compound; space group; theory; remark; highest Γ-point phonon frequency [cm⁻¹]; expt.
half-Heusler ScPtSb; -; r2SCAN; without LO-TO splitting; 228; -
HfZr2Pd4Sb4; I-42m; r2SCAN; without LO-TO splitting; 219; -
sodium metasilicate (Na2SiO3); No. 36; r2SCAN; without LO-TO splitting; 1022; -
RbFeF4; Pbcm; r2SCAN+U; without LO-TO splitting; 580; -
YZn3P3; No. 194; r2SCAN; "has imaginary modes; without LO-TO splitting"; 358; -
Pb(NH3)2Cl2; No. 12; r2SCAN+rVV10; "has imaginary modes; without LO-TO splitting"; 3511; -
MgCr4Se8; No. 216; r2SCAN; without LO-TO splitting; 315; -
rubidium tetraperoxotantalate (Rb3Ta(O2)4); No. 121; r2SCAN; without LO-TO splitting; 901; highest zone-centre phonon = 831 cm⁻¹ (powder, room-temperature Raman)
HfTi3N4; No. 221; r2SCAN; without LO-TO splitting; 625; -
AgSiP; No. 160; r2SCAN; without LO-TO splitting; 527; -
Pr2O2(CN2); No. 164; r2SCAN; without LO-TO splitting; 2101; -
MAX-phase Ti2GeC; -; r2SCAN; without LO-TO splitting; 628; -
Ba2ZnAs2; Ibam; r2SCAN+rVV10; without LO-TO splitting; 197; -
Zn2SnGeN4; No. 31; r2SCAN; without LO-TO splitting; 731; -
3R-molybdenum sulfide selenide; No. 160; r2SCAN+rVV10; without LO-TO splitting; 440; MoSeS (P3m1): highest zone-centre phonon = 442 cm⁻¹ (film, 1 layer, 10 K, Raman)
silver lanthanum tungstate (LaAgW2O8); No. 2; r2SCAN; without LO-TO splitting; 896; -